First-principles data

At the DFT (r2SCAN) level, molybdenum phosphide (MoP) (P-6m2) (+1.5% shear strain between [11-20] and [1-100]) (remark: without LO-TO splitting) shows a top optical phonon of 410 cm⁻¹. Measurements on unstrained MoP (P-6m2) find a highest zone-centre phonon of 409 cm⁻¹ (single crystal, Raman at room temperature). At the DFT (PBEsol) level, RbLiHgF6 (P312) (on the lattice of KLiHgF6) (remark: without LO-TO splitting) shows a top optical phonon of 461 cm⁻¹. At the DFT (LDA) level, KLi2F3 (Immm) (remark: without LO-TO splitting) shows a top optical phonon of 519 cm⁻¹. According to hybrid DFT (HSE06), Sc2SbAsO6 (R3m) (+0.8% biaxial strain in the (10-10) plane) (remark: without LO-TO splitting) has a top optical phonon of 767 cm⁻¹. According to DFT (PBEsol), KBaSb (P63/mmc) (remark: without LO-TO splitting) has a top optical phonon of 134 cm⁻¹. At the MACE-MPA-0 (machine-learned potential) level, Co2Ni2GeSi (P4mm) (remark: without LO-TO splitting) shows a top optical phonon of 387 cm⁻¹. According to PET-OMAD-S (machine-learned potential), tungsten trioxide (WO3) (Im-3) (remark: without LO-TO splitting) has a top optical phonon of 998 cm⁻¹. At the DFT (r2SCAN) level, Hf2GaO (R3m) (on the lattice of Ti2GaO) (remark: without LO-TO splitting) shows a top optical phonon of 613 cm⁻¹.